DFT results

N5 Ti4 Zr1 (C2/m), tin substitutional on titanium (site 2 of 2), 1 in every 12 substituted by PET-OMat-S (machine-learned potential) → substitutional energy 6.32 eV
Cs2 P1 S1 Ti1 (P2/m), germanium substitutional on phosphorus, 1 in every 5 substituted by r2SCAN → DOS near E_F (about ±0.4 eV) 0.454 states/eV per atom, degree of spin polarisation around E_F 30.28 %, net magnetic moment of the simulation cell (spin only) 5.939 μ_B, highest spin magnetic moment among all atomic sites 0.987 μ_B
Li1 Mg2 Sn1 (010) (Cm), 6.7 Å thick by LDA → DOS near E_F (about ±0.2 eV) 0.316 states/eV per atom
hcp zinc by PBE+D3 → DOS near E_F (about ±0.4 eV) 0.195 states/eV per atom
Al2 Ga1 (C2/c) by r2SCAN → DOS near E_F (about ±0.4 eV) 0.391 states/eV per atom
Al1 I2 Pd5, tellurium substitutional on iodine in a sheet, 1 in every 8 substituted by PBEsol → a 4.018 Å, distance between the outermost atomic planes 7.218 Å, mean dopant-site bond length (CN = 4) 2.611 Å, per-atom area change ΔA/A_0 -0.354 %
Au5 Cu1 Ni6 (Pmm2) by LDA (remark: doubtful) → net magnetization 0.14 Bohr magnetons per atom
Co1 O4 Sb1 (100) (I4̄m2), 7.8 Å thick by PBE → DOS near E_F (about ±0.2 eV) 0.394 states/eV per atom, degree of spin polarisation around E_F -57.35 %, highest spin magnetic moment among all atomic sites 1.756 μ_B
NaCl-type tin monophosphide (001), 5.6 Å thick by revPBE (remark: doubtful: it includes the strain energy of another functional's geometry) → surface energy γ 0.19 J/m2
α-CTa₂ (P3̄m1) by PBEsol → volume per atom 13.6 Å3/atom [lab value: volume 13.77 Å³/atom (293 K, diffraction)]
AuCu2Sn (Ama2) by PBE → DOS near E_F (about ±0.2 eV) 0.263 states/eV per atom
Al3 As4 Ga5 N3 Sb1 (P3m1) by LDA → density ρ 5.107 g/cm^3, average nearest-neighbor distance 2.170 Å, a 3.686 Å, lattice parameter c 24.68 Å, mean As–neighbor distance (4 nearest neighbors) 2.364 Å, mean Sb–neighbor distance (4 nearest neighbors) 2.595 Å